Simulation summary

Calculations on As1 Ga2 In3 Sb4 (No. 160) with LDA yield a formation energy of -0.11 eV atom⁻¹.

With GGA-PBEsol, we obtain for Al1 In2 Ir3 Ru3 Zr3 (No. 44) a formation energy of -0.65 eV atom⁻¹.

Calculations on Fe2 Mn1 Rh3 Zr6 (No. 65) with GGA-PBEsol (remark: doubtful: it relaxed to a cell whose proportions differ from the given one's by over 8%) yield a formation energy of -0.50 eV atom⁻¹.

With LAK, we obtain for Ca1 S2 Y1 (No. 123) a formation energy of -2.31 eV atom⁻¹.

With HSE06, we obtain for ZrTi3S8 (R-3m) a formation energy of -1.51 eV atom⁻¹.

With r2SCAN+rVV10, we obtain for As4 Mn1 (No. 2) a formation energy of -0.08 eV atom⁻¹.

Calculations on iron distannide (FeSn₂) (No. 69) with r²SCAN yield a formation energy of 0.13 eV atom⁻¹.

With GGA-PBEsol, we obtain for As1 Ga5 P2 Sb2 (No. 160) a formation energy of -0.21 eV atom⁻¹.

Calculations on Al1 Ga2 Ir6 Zn3 (No. 71) with optB88-vdW (remark: doubtful: it includes the strain energy of another functional's geometry) yield a formation energy of -0.41 eV atom⁻¹.

Calculations on B6 Ta2 Ti1 (No. 191) with mBEEF yield a formation energy of -0.77 eV atom⁻¹.

With BEEF-vdW, we obtain for Al1 N1 Ti2 (No. 166) (remark: doubtful: it includes the strain energy of another functional's geometry) a formation energy of -1.07 eV atom⁻¹.

With HSE06, we obtain for Ca3 Si5 (No. 189) a formation energy of -0.35 eV atom⁻¹.

Calculations on BeO (F-43m) with GGA-PBEsol yield a formation energy of -2.83 eV atom⁻¹. Experiment gives BeO (P63mc) a formation enthalpy of -609.4 kJ/mol (298 K, Kubaschewski thermochemical tables).

Calculations on Cd2Pb2P3Sb (C2) with r²SCAN yield a formation energy of 0.02 eV atom⁻¹.

With r2SCAN+rVV10, we obtain for Ni2 O4 Sn1 (No. 227) (remark: not the ground state) a formation energy of -1.45 eV atom⁻¹.

With SCAN, we obtain for Ir2 O8 Ta1 V1 (No. 71) (remark: doubtful: it includes the strain energy of another functional's geometry) a formation energy of -1.92 eV atom⁻¹.

Calculations on magnesium aluminum oxide (MgAl₂O₄) (No. 74) with r²SCAN yield a formation energy of -3.22 eV atom⁻¹. In the lab, MgAl2O4 (spinel, Fd-3m) shows a formation enthalpy of -553 kcal/mol (298 K).

With HSE06, we obtain for Nb1 Ru5 (No. 189) a formation energy of -0.11 eV atom⁻¹.

Calculations on Cs1 Mg4 P3 (No. 123) with GGA-PBEsol yield a formation energy of -0.66 eV atom⁻¹.

Calculations on MgTiCuZn (F-43m) with PET-MAD-S 1.6 (machine-learned potential) yield a formation energy of -0.14 eV atom⁻¹.

With HSE06, we obtain for calcium monoaluminate (CaAl₂O₄) (No. 227) (remark: doubtful: it includes the strain energy of another functional's geometry) a formation energy of -3.02 eV atom⁻¹. Measurements on CaAl2O4 (P21/c) find a formation enthalpy of -2326.3 kJ/mol (298.15 K).

Calculations on Hf3S2 (I4/mmm) with PET-OMAD-S (machine-learned potential) (remark: doubtful: it includes the strain energy of another functional's geometry) yield a formation energy of -1.22 eV atom⁻¹.

Calculations on Cd3 Hg1 Te6 Zn2 (No. 156) with r2SCAN+D3(BJ) yield a formation energy of -0.45 eV atom⁻¹.

With r2SCAN+D3(BJ), we obtain for Mo1 S5 Te1 W2 (No. 156) a formation energy of -0.81 eV atom⁻¹.